First-principles data

We ran DFT (PBE) on GaIn2Sb3 (space group #6) (-1.5% uniaxial deformation along [001]) and found that its calculated energy gap is 0.0 eV.

We ran PET-MAD-S 1.6+D3(BJ) (machine-learned potential) on a free-standing 2D crystal of BiSb2ScSe2Te4 (uniaxial Δa/a_0 = +3% at fixed transverse dimensions, with a the shortest lattice vector) and found that its energy relative to the unstrained structure is 4.784 meV atom⁻¹ and its uniaxial membrane stress (negative in compression) is 1.620 N/m.

When O4TiV (space group #119) is calculated with MACE-MPA-0 (machine-learned potential), the lowest zone-centre optic mode frequency (negative when imaginary) is 26.62 cm-1.

In the lab, FeS (P-62c) shows a volume of 15.11 Å³/atom (diffraction). We ran CHGNet 0.3.0 (machine-learned potential) on FeS (space group R-3m) and found that its volume per atom is 13 Å³/atom.